Simulation summary

Formula & Space group & System & lab value & Theory & Remark & Result \\
\hline
TiBi2H & R3m & - & - & r2SCAN meta-GGA & - & ρ$_{0λ}$ 13.4 10⁻¹⁶ Ω m²; best-axis resistivity scaling figure of merit ρ$_0$ × λ 9.0 10⁻¹⁶ Ω m²; transport spin polarization (negative if minority spins dominate) 0.00 % \\
SrCu3Sn4O12 & Im-3 & - & - & r2SCAN+U & - & pressure coefficient of the highest zone-center phonon frequency 5.59 cm⁻¹ per GPa; Gruneisen parameter of the highest-frequency Gamma-point phonon 1.63; dω/dP of the highest Raman-active mode 5.59 cm⁻¹ per GPa; min. mode Gruneisen parameter at Γ (wavenumbers over 50 cm⁻¹) 0.14; bulk modulus from hydrostatic compression 199 GPa; maximum phonon frequency ω$_{max}$ at the Gamma point (no NAC) 682 cm^-1 \\
BiSc$_3$S$_6$ (bismuth scandium sulfide) & P2$_1$/m, No. 11 & - & - & r2SCAN+rVV10 & - & shear modulus μ 38 GPa; Young's modulus 99 GPa \\
BaCe(PO4)2 & C2/m & - & - & r2SCAN+rVV10 & - & mean atomic volume 15.1 Å³ per atom \\
phenakite-type BeP$_2$N$_4$ & - & - & - & HSE06 hybrid DFT & - & calculated electronic band gap 5.62 eV \\
TaVO$_4$ (tantalum vanadium oxide) & I4$_1$md, No. 109 & - & - & Boltzmann equation in the hybrid HSE06 & - & mode-averaged phonon linewidth normalized by frequency at 300 K with the HSE06 hybrid functional 1.6 % \\
BaGa(BO$_3$)F$_2$(0001) surface & P6$_3$/m, No. 176 & - & - & r2SCAN meta-GGA & - & surface formation energy 0.62 J m-2 \\
Ag$_2$CuFeO$_4$ (silver copper iron oxide) & P2/m, No. 10 & temperature: 300, mass of: Fe, mass: 127.0 & - & Boltzmann equation in r2SCAN+U, with Fe's mass set to 127 & without scattering by spins & κ$_{ph}$ along b (300 K, Peierls–Boltzmann equation, r²SCAN+U, mass substitution on one element) 14.76 W/m·K; lattice thermal conductivity along the c axis at 300 K (BTE, r2SCAN+U, one element's mass altered) 24.28 W/m·K \\
Co$_4$N (cobalt nitride) & Pm$\bar{3}$m, No. 221 & - & Co4N (Pm-3m): ordered moment 1.43 μB (film, for Co, 300 K, XMCD) & r2SCAN meta-GGA & - & maximum local magnetic moment 2.15 μB; magnetic polarization J 1.58 T; Fermi-level spin polarization magnitude 78 %; energy gain of the FM state over the most stable alternative spin configuration 120 meV per magnetic atom \\
LaRhTeO$_6$ & P$\bar{3}$1c, No. 163 & temperature: 300 & - & HSE06 hybrid DFT & - & component of the lattice thermal conductivity tensor along c at 300 K (DFT-HSE06, BTE) 6.78 W/m·K \\
Ag$_2$SiP$_2$ & I$\bar{4}$2d, No. 122 & - & - & r2SCAN meta-GGA & - & formation enthalpy 0.10 eV atom⁻¹ \\
FeZrCl$_6$ (iron zirconium chloride) & P$\bar{3}$1c, No. 163 & - & - & Boltzmann equation in r2SCAN+U+rVV10 & - & mean phonon linewidth normalized by frequency (Γ/ω) at T = 300 K in r2SCAN+U with dispersion corrections 8.5 % \\